First-principles data

GW (G0W0@PBE) predicts that Y2InAlN4 (P3m1) has a calculated smallest direct gap of 1.837 eV.
PBEsol gives Ga4AlN5 (R3m) a calculated smallest direct gap of 2.031 eV. As measured, Al0.2Ga0.8N (alloy, P63mc) has a band gap of 3.81 eV (film, photoluminescence peak).
GW (G0W0@PBE) gives YScGa4N6 (Cm) (+1.6% biaxial strain in the (100) plane) a calculated smallest direct gap of 3.669 eV.
PBE0@PBE gives BaPbF4 (R-3m) a calculated smallest direct gap of 7.079 eV.
PBE gives spinel magnesium thioaluminate (-0.5% biaxial strain in the (001) plane) a calculated smallest direct gap of 2.654 eV. Experimentally, unstrained MgAl2S4 (Pnma) has a band gap of 4.33 eV (single crystal, 13 K, optical absorption).
GFN1-xTB (tight binding) gives Sn2SiGe7C10 (C2) (+2.25% shear strain between [100] and [001]) a calculated smallest direct gap of 2.346 eV.
HSE06@PBE gives Al4Sb3P (P-43m) (+1% uniaxial strain along [111]) a calculated smallest direct gap of 1.510 eV.
HSE06@PBE predicts that ZrSnSe4 (I-4) (+3% biaxial strain in the (110) plane) has a calculated smallest direct gap of 1.713 eV.
mBJ predicts that HgZnSeTe (P3m1) (on the lattice of HgZnSTe) has a calculated smallest direct gap of 0.529 eV.
revPBE predicts that Al8AsP3Sb4 (R3m) (+3% uniaxial strain along [11-20]) has a calculated smallest direct gap of 0.268 eV.
vdW-DF-cx predicts that BaCaTi2O6 (P4mm) has a calculated smallest direct gap of 1.957 eV.
GW (G0W0@PBE) gives ScCu2AlO4 (P-3m1) a calculated smallest direct gap of 3.340 eV.
PBEsol gives SiGe (R-3m) (-1% uniaxial strain along [11-20]) a calculated smallest direct gap of 0.844 eV.
r2SCAN gives YSc5In2N8 (R3m) (+3% uniaxial strain along [11-20]) a calculated smallest direct gap of 1.676 eV.
AM05 gives Pb7S4Se3 (R-3m) (-2% uniaxial strain along [11-20]) (remark: doubtful: the gap is so narrow that the bands may be crossed or inverted) a calculated smallest direct gap of 0.207 eV.
PBE0 predicts that Y2GaAlN4 (P2/m) has a calculated smallest direct gap of 2.901 eV.
GLLB-SC predicts that CdMgBr2I2 (Pmm2) (+3.6% shear strain between [010] and [001]) has a calculated smallest direct gap of 4.086 eV.
LDA gives a free-standing 2D crystal of GeSb2Se2Te2 (-0.75% uniaxial strain along a shortest lattice vector) a calculated smallest direct gap of 0.470 eV.
HSE06@PBE gives AgLaNCl (R3m) a calculated smallest direct gap of 3.624 eV.
HSE06@PBE gives 2H-SiC (P63mc) (started as wurtzite) a calculated smallest direct gap of 5.041 eV. Experimentally, SiC (3C, F-43m) has a smallest direct gap of 6.0 eV (298 K).
PBE gives a free-standing 2D crystal of gallium(II) sulfide (+3% uniaxial strain in its plane, at right angles to a shortest lattice vector) a calculated smallest direct gap of 2.166 eV.
GW (G0W0@PBE) predicts that rocksalt barium telluride (Fm-3m) (-3% uniaxial strain along [111]) has a calculated smallest direct gap of 2.843 eV.
LAK gives CdSnGe2O4 (P4mm) (remark: doubtful: the gap is so narrow that the bands may be crossed or inverted) a calculated smallest direct gap of 0.015 eV.
HSE06 predicts that orthorhombic perovskite rubidium niobate (-3% biaxial strain in the (001) plane) has a calculated smallest direct gap of 4.354 eV.
PBE predicts that Hf2SeSF4 (P4/mmm) (+5.4% shear strain between [001] and [110]) has a calculated smallest direct gap of 1.281 eV.
PBEsol predicts that Mg5Cd3Se8 (P222) has a calculated smallest direct gap of 1.660 eV.
HSE06@PBE gives LuHfNO2 (Pmma) a calculated smallest direct gap of 2.337 eV.
PBEsol gives Ge11Si (Cm) (-0.5% biaxial strain in the (010) plane) (remark: doubtful: the gap is so narrow that the bands may be crossed or inverted) a calculated smallest direct gap of 0.121 eV.
HSEsol gives rutile titanium dioxide (at 5 GPa) a calculated smallest direct gap of 3.244 eV. As measured, TiO2 (rutile, P42/mnm) at ambient pressure has a smallest direct gap of 3.2 eV.
PBE gives Cu2InGaO4 (P-3m1) (+2.4% biaxial strain in the (0001) plane) a calculated smallest direct gap of 0.753 eV.
HSE06 gives ScGaAl2S6 (R3) a calculated smallest direct gap of 2.652 eV.
r²SCAN+rVV10 predicts that Hf3ZrSe8 (C2/m) (+2% biaxial strain in the (100) plane) has a calculated smallest direct gap of 0.908 eV.